crystal & space group & system & theory & calculated band gap [eV] & experiment \\
\hline
orthorhombic MoIrSi & #74 & - & DFT-HSE06 & 0.0 & - \\
tetragonal MgZnSe2 & #115 & pressurized to 2 GPa & DFT-HSE06 & 3.1 & - \\
tetragonal Cs2MoCl4Br2 & #139 & - & DFT-HSE06 & 1.4 & - \\
monoclinic CdGaSbTe & #8 & - & r2SCANh & 0.7 & - \\
Co2NbSi2 & I4/mmm & - & DFT-HSE06 & 0.0 & - \\
wurtzite boron phosphide & #186 & uniaxially strained by -1.2% along [0001] & GW (G0W0@r2SCAN) & 1.8 & unstrained BP (F-43m): band gap 2.1 eV \\
chalcopyrite magnesium silicon phosphide & - & pressurized to 0.5 GPa & MN15 & 3.2 & MgSiP2 (chalcopyrite, I-42d) at ambient pressure: band gap 2.03 eV (298 K, pseudodirect, E perpendicular to c, photoconductivity) \\
tetragonal GaAl2PAs2 & #119 & (001)-plane biaxial strain: +2.4% & DFT-HSE06 & 1.9 & - \\